| compound | space group | system | observed | method | remark | result |
|---|---|---|---|---|---|---|
| ZnCd₅S₂Se₄ | P31m, #157 | - | - | r2SCAN meta-GGA | - | hole effective mass (harmonic mean over directions) 0.323 mₑ |
| Cu3N | Pm-3m | Cl substituting for N, 1 in 8 | - | PET-MAD-S 1.6+D3(BJ) (machine-learned potential) | - | substitutional energy 0.25 eV |
| BiSn₃Te₄(101̄0) surface | R3̄m, #166 | d_slab = 4.0 Å | - | DFT-LDA | doubtful: it includes the strain energy of another functional's geometry | E_surf 0.42 J m⁻² |
| In3BiTe4 | I4/mmm | neutral In-on-Te antisite (next to 2 Bi and 4 In), 32-atom cell, from the pure elements | - | HSE06 hybrid DFT | doubtful: it includes the strain energy of another functional's geometry | ΔE_f 0.57 eV |
| B8 MgTe | - | chromium replacing magnesium, sublattice concentration 1/24 | undoped MgTe (F-43m): band gap 3.6 eV | DFT (PBEsol) | - | calculated largest eigenvalue gap in the neighborhood of the Fermi level 0.760 eV; calculated energy separation between the highest filled and lowest empty states 0.000 eV |
| Cu₂SiS₃ | Imm2, #44 | - | - | HISS | - | electron effective mass m* 0.41 mₑ |
| Hf₂SSe₃ | Pmn2₁, #31 | isolated sheet, layer count 1 | - | r2SCAN+D3(BJ) | - | cleavage energy E_cl 0.31 J m⁻² |
| CrNbTe₅ | P2₁/m, #11 | - | - | DFT-LDA | - | magnetic moment 0.40 μ_B/atom |
| PtMnSe₄ | C2/m, #12 | - | - | rVV10 | not the ground state | E_form -0.37 eV/atom |
| Pt₂ScGe | Cmcm, #63 | - | - | HSE06 hybrid DFT | - | average DOS within approximately ±0.4 eV of the Fermi level 0.207 states/eV per atom; shear modulus (VRH average) 73.32 GPa; Hill Young's modulus E_H 192.8 GPa; frequency of the highest optical mode at Γ in the computed cell 292.0 cm-1; Poisson's ratio ν_H in the Hill approximation 0.315; longitudinal sound velocity v_l (polycrystalline) 4.617 km s⁻¹ |
| IrAsTe | Pmn21 | - | - | sX-LDA | doubtful: the gap is so narrow that the bands may be crossed or inverted | calculated VBM–CBM gap 0.06 eV |
| FeSi-type AlPd | - | hafnium replacing palladium, sublattice concentration 1/16 | - | MACE-MPA-0 (machine-learned potential) | - | substitutional energy 2.17 eV |
| Cs2MgCl4 | I4/mmm | (100) surface, 10.1 Å film | - | TPSS | doubtful: it includes the strain energy of another functional's geometry | E_surf 0.14 J m⁻² |
| Ga₅IrSc₃ | P31m, #157 | neutral gallium-site vacancy (12-fold site), 27-atom supercell | - | DFT (PBEsol) | - | average DOS within approximately ±0.4 eV of the Fermi level 0.459 states/eV per atom |
| La2Cu3ZnAl4 | P-4m2 | neutral Cu-on-Al antisite (site 1 of 3), 30-atom cell, from the pure elements | - | r2SCAN meta-GGA | - | ΔE_f 1.18 eV |
| GaIn₂Sr₄ | R3̄m, #166 | - | - | r2SCAN+D4 | - | E_form -0.38 eV/atom |
| SnPbTe₂ | R3m, #160 | neutral tellurium-on-tin antisite, 28-atom supercell, referenced to the pure elements | - | r2SCAN meta-GGA | - | ΔE_f 1.40 eV |
| SnCu₂P₂(112̄0) surface | P3̄m1, #164 | d_slab = 7.6 Å | - | DFT (PBEsol) | - | average DOS within approximately ±0.2 eV of the Fermi level 0.462 states/eV per atom |
| AlInLa(112̄0) surface | P6̄m2, #187 | d_slab = 7.1 Å | - | AM05 | - | average DOS within approximately ±0.2 eV of the Fermi level 0.890 states/eV per atom |
| Cu₃MoTi₄ | P4/mmm, #123 | manganese replacing molybdenum, sublattice concentration 1/4 | - | SOGGA11 | doubtful: it includes the strain energy of another functional's geometry | substitutional energy -0.32 eV |
| Ga₂AlLi₃O₆ | Cm, #8 | neutral oxygen-site vacancy (site 2 of 4), 36-atom supercell, referenced to the pure elements | - | SevenNet-l3i5 (machine-learned potential) | - | ΔE_f 2.74 eV |
| V₂NbTaO₆ | R3, #146 | molybdenum replacing vanadium (site 1 of 2), sublattice concentration 1/8 | - | r2SCAN meta-GGA | - | average DOS within approximately ±0.4 eV of the Fermi level 0.296 states/eV per atom; near-E_F spin polarization -11.92 %; total magnetic moment per cell 15 μ_B; largest on-site spin moment 2.162 μ_B |
| Zr4NbZn5 | P4/mmm | (110) surface, 9.5 Å film | - | DFT (PBEsol) | - | E_surf 1.80 J m⁻² |
| NiMoAs | P6̄2m, #189 | - | - | HSE06 hybrid DFT | - | average DOS within approximately ±0.2 eV of the Fermi level 0.635 states/eV per atom |